Simulation summary

CaAuBi (space group F-43m); r2SCAN; lattice parameter along the a axis: 6.908 Å [expt.: a = 6.851 Å (diffraction)]
fcc cobalt, substitutional Sb impurity, site fraction 1/27; r2SCAN; lattice parameter along the a axis: 3.549 Å; doped-site bond distance d_avg, averaged over the 12 nearest neighbours: 2.589 Å; relative change in mean atomic volume: 2.961 %
Zr3W3Al2C4 (space group P3m1), Nb replacing Zr (site 2 of 3), site fraction 1/12; r2SCAN; lattice parameter along the a axis: 3.138 Å; unit cell dimension c: 19.16 Å; doped-site bond distance d_avg, averaged over the 6 nearest neighbours: 2.270 Å; relative change in mean atomic volume: -0.621 %
pyrite-type palladium pernitride, S replacing N, site fraction 1/32; r2SCAN; lattice parameter along the a axis: 5.055 Å; average nearest-neighbor distance at the doped site: 1.589 Å; relative change in mean atomic volume: 2.309 %
plumboselite (Pb3SeO5) (space group Cmc21), In replacing Se, site fraction 1/4; r²SCAN+rVV10; lattice parameter along the a axis: 10.88 Å; lattice parameter b: 10.46 Å; unit cell dimension c: 5.682 Å; doped-site bond distance d_avg, averaged over the 3 nearest neighbours: 2.037 Å; relative change in mean atomic volume: 0.786 %
Hf2Zn3 (space group Cmcm); r2SCAN; lattice parameter along the a axis: 3.204 Å; lattice parameter b: 25.60 Å; unit cell dimension c: 4.190 Å; crystallographic density Dx: 10.69 g/cm^3; mean nearest-neighbor separation: 2.624 Å; shortest interatomic contact: 2.423 Å
Ru5NiAl6 (space group P4/mmm), Au replacing Ru (site 2 of 3), site fraction 1/20; r2SCAN; lattice parameter along the a axis: 2.985 Å; unit cell dimension c: 17.66 Å; doped-site bond distance d_avg, averaged over the 8 nearest neighbours: 2.682 Å; relative change in mean atomic volume: 0.540 %
HfTiGa2 (space group P4/mmm); r2SCAN; lattice parameter along the a axis: 4.088 Å; unit cell dimension c: 4.020 Å
Ga7P3As4 (space group R3); r2SCAN; lattice parameter along the a axis: 10.42 Å; unit cell dimension c: 9.652 Å
Ti3VWC5 (space group R3m); r2SCAN; lattice parameter along the a axis: 3.037 Å; unit cell dimension c: 37.26 Å
ordered Hg0.2Zn0.8S (space group I-4); r2SCAN; lattice parameter along the a axis: 8.670 Å; unit cell dimension c: 5.501 Å
Ga4BP5 (space group R3m); HSE06; lattice parameter along the a axis: 3.740 Å; unit cell dimension c: 46.11 Å; crystallographic density Dx: 3.965 g/cm^3; mean nearest-neighbor separation: 2.240 Å; shortest interatomic contact: 1.958 Å
half-Heusler DyPtSb; PBEsol; lattice parameter along the a axis: 6.536 Å; crystallographic density Dx: 11.40 g/cm^3; mean nearest-neighbor separation: 2.830 Å; shortest interatomic contact: 2.830 Å
Rb4HCl3 (space group Cmmm), I substituting for Cl (site 1 of 2), 1 in 12; r2SCAN; lattice parameter along the a axis: 9.279 Å; lattice parameter b: 13.10 Å; unit cell dimension c: 4.626 Å; doped-site bond distance d_avg, averaged over the 6 nearest neighbours: 3.555 Å; relative change in mean atomic volume: 1.915 %
alpha-cristobalite SiO2 (space group P41212); r2SCAN; lattice parameter along the a axis: 4.983 Å; unit cell dimension c: 6.923 Å; crystallographic density Dx: 2.322 g/cm^3; mean nearest-neighbor separation: 1.612 Å; shortest interatomic contact: 1.612 Å [expt.: a = 4.973, c = 6.927 Å (low cristobalite, from used silica brick, X-ray diffraction), density 2.26 g/cm³ (cristobalite, X-ray density, phase in fly ash sintered at 1200 C, X-ray diffraction)]
ordered GaP0.875As0.125 (space group R3), N replacing P (site 3 of 3), site fraction 1/14; r2SCAN; lattice parameter along the a axis: 9.396 Å; unit cell dimension c: 11.55 Å; doped-site bond distance d_avg, averaged over the 4 nearest neighbours: 2.062 Å; relative change in mean atomic volume: -3.159 %